Simulation summary

Q: What does r²SCAN give for RaPoF6 in R-3m?
A: The atomic volume is 17.4 A^3/atom.

Q: What does r²SCAN give for MgB2O4 in P2_1/c, no. 14?
A: The atomic volume is 9.1 A^3/atom.

Task: estimate the r2SCAN+D4 result for As2O3 in Pnn2.
Answer: atomic volume 13.7 A^3/atom
As measured, As2O3 (P21/c) has a volume of 15.30 Å³/atom (diffraction).

Task: estimate the PBE result for PbPt5Os4 in Cmmm, no. 65.
Answer: atomic volume 15.9 A^3/atom

Q: What does r²SCAN give for Hf2LuNaO6 in R3, no. 146?
A: The atomic volume is 12.8 A^3/atom.

Task: estimate the r²SCAN result for Pa2Mo2O11 in Cmm2.
Answer: atomic volume 19.5 A^3/atom

Task: estimate the r²SCAN result for Ni2Mn7Sb8 in Cm, no. 8.
Answer: atomic volume 20.2 A^3/atom

Q: What does r2SCAN+rVV10 give for PdMg3Y2Sb4 in P-3m1, no. 164?
A: The atomic volume is 27.3 A^3/atom.

Q: What does r2SCAN+U+rVV10 give for Fe2MnO4 in Cmcm, no. 63?
A: The atomic volume is 10.0 A^3/atom.
Experiment gives Fe2MnO4 (Fd-3m) a volume of 10.96 Å³/atom (diffraction).

Q: What does r2SCAN+U give for Al3FeO6 in Pna2_1, no. 33?
A: The atomic volume is 9.3 A^3/atom.

Q: What does r2SCAN+rVV10 give for UCu2Ba2Se5 in C2/m, no. 12?
A: The atomic volume is 25.8 A^3/atom.

Task: estimate the PBE result for ReTa2B2 in P4/mbm, no. 127 (NSP calculation).
Answer: atomic volume 12.1 A^3/atom

Q: What does r2SCAN+rVV10 give for Mn4Sb2Te in I-4m2, no. 119?
A: The atomic volume is 26.8 A^3/atom.

Task: estimate the r²SCAN result for CdMn3CsAs3 in P222_1, no. 17.
Answer: atomic volume 25.0 A^3/atom

Task: estimate the r²SCAN result for TaOsK2O6 in P4/mmm, no. 123.
Answer: atomic volume 12.2 A^3/atom

Task: estimate the r2SCAN+rVV10 result for Ba2MgAs2O6 in R-3m.
Answer: atomic volume 15.0 A^3/atom